Al2 Be2 Mn1 Ni1 O8 [P2_1/m]
functional: r2SCAN+U
formation energy per atom: -2.66 eV/atom

Mg1 Se2 Zn1 [Pna2_1]
functional: r2SCAN+rVV10
ionisation energy of a hydrogen-like donor: 42.84 meV
donor Bohr radius: 21.4 Å
static dielectric constant for point-charge screening: 7.9

Rh1 Se1 Si1 [P2_1/c]
functional: r2SCAN
net magnetization: 0.00 μB per atom

thorium(IV) nitride [R-3m]
functional: HSE06
calculated electronic band gap: 2.36 eV
measured: band gap 1.7 eV

As1 Ca1 Ge16 Mg15 N31 [P1], neutral Ge vacancy
functional: r2SCANh
net moment change per monovacancy (ΔM_vac): 0.00 μB

H6 Mo1 Sr2 [R-3m]
functional: HSE06
remark: the magnetic order is undecided
net magnetization: 0.22 μB per atom

NbRuBe [Pmma]
functional: r2SCAN
atomic volume: 13.0 Å3/atom

P4 Si2 Ti1(0001) [R3m]
functional: r2SCAN
ionization potential: 5.90 eV

Al1 As1 Ga1 Sb1 [R3m]
functional: derived from HSE06, and from the study of doping limits (r2SCAN+rVV10, against HSE06's band edges)
energy span from the hole-doping limit to the electron-doping limit: 1.97 eV

PrPdTl [P-62m]
functional: r2SCAN
atomic volume: 24.0 Å3/atom
measured: volume 23.27 Å³/atom (diffraction)

N8 Sc3 Ti4 W1 [R-3m], ISPIN = 1
functional: r2SCAN
formation energy per atom: -1.80 eV/atom

Cu33 Y4 [P-3m1]
functional: r2SCAN
formation energy per atom: -0.11 eV/atom